Computed values

Crystal & Space group & System & experimental value & Method & Average volume per atom [Å3/atom] \\
\hline
AlGaPAs & R3m & (1,1) superlattice & - & DFT (PBEsol) & 21.5 \\
Ru2Co2Zn2SiGe & P-4m2 & (1,1) superlattice & - & SevenNet-l3i5 (machine-learned potential) & 12.6 \\
CuAu-ordered InGaSb2 & - & (1,1) superlattice & - & DFT (PBE) & 33.2 \\
W2Ta2S3Te3Se2 & P3m1 & - & - & rVV10 & 22.9 \\
ScInGa2O6 & R3 & 1 + 1 superlattice & - & DFT (PBEsol) & 10.8 \\
Pb4GeCSn2 & P-4m2 & (1,1) superlattice & - & DFT-LDA & 28.7 \\
ZnHgSTe & P3m1 & - & - & r2SCAN meta-GGA & 27.3 \\
Y2TaNbO8 & P1 & (1,1) superlattice & - & MACE-MPA-0 (machine-learned potential) & 12.4 \\
KSnSb & P63mc & - & volume 35.89 Å³/atom (diffraction) & DFT (PBEsol) & 35.8 \\
WGeSi & Cmmm & - & - & DFT (PBE) & 14.6 \\
WMoS2Se2 & P3m1 & - & - & PET-MAD-S 1.6+D3(BJ) (machine-learned potential) & 19.2 \\
Nb2CN & P-6m2 & 2 + 2 superlattice & - & DFT (PBE) & 11.2 \\